First-principles data

Compound  Space group  Case  Theory  V/N [Å^3/atom]  experimental value
half-Heusler MgCuSb  F-43m  -  AM05  19.9  volume = 19.55 Å³/atom (diffraction)
PtPd₃Ni₂Si₃  Amm2  +1% [100] uniaxial strain  PET-OMat-S (machine-learned potential)  13.5  -